First-principles data

GFN1-xTB (tight binding) gives 2H-Ge a volume of 24.4 Å³ per atom. Experiment gives Ge (Fd-3m) a volume of 22.63 Å³/atom (298 K, diffraction).
PBE+D3(BJ) predicts that BiSbS3 (R3m) has a density of 5.771 g/cm³, a mean distance to the nearest neighbour of 2.737 Å, a lattice constant a of 3.947 Å, a lattice constant c of 27.32 Å and a mean distance from the S site to its first shell of neighbours of 2.809 Å.
DFT (PBEsol) gives potassium manganese arsenide (KMnAs) (P4/nmm) a calculated band gap of 0.40 eV.
MACE-MPA-0+D3(BJ) (machine-learned potential) gives In3GaSe4 (P3m1) (+2% uniaxial strain along [1-100], other dimensions held) an energy relative to the unstrained cell of 2.498 meV/atom and a uniaxial stress, positive in tension of 1.357 GPa.
DFT (PBE) gives manganese nickel nitride (Mn3NiN) (P4/mmm) (remark: doubtful: it includes the strain energy of another functional's geometry) a formation energy of -0.06 eV per atom.
MACE-MPA-0 (machine-learned potential) gives ordered Cs0.5Rb0.5Cl4 (Pc) (under biaxial strain of +1.5% in the (100) plane) an energy relative to the unstrained cell of 0.216 meV/atom and a mean in-plane stress, positive in tension of 0.059 GPa.
revPBE predicts that the Ru-Co-Ni compound Ru3Co4Ni (Amm2) has a density of states within about 0.2 eV of the Fermi level of 1.119 states/eV per atom, a spin polarisation near the Fermi level of -2.12 % and a largest spin moment on one atom of 1.472 μB.
DFT (r2SCAN) predicts that barium antimonide (BaSb2) (P21/m) (under biaxial strain of +3% in the (001) plane) has a volume of 37.1 Å³ per atom.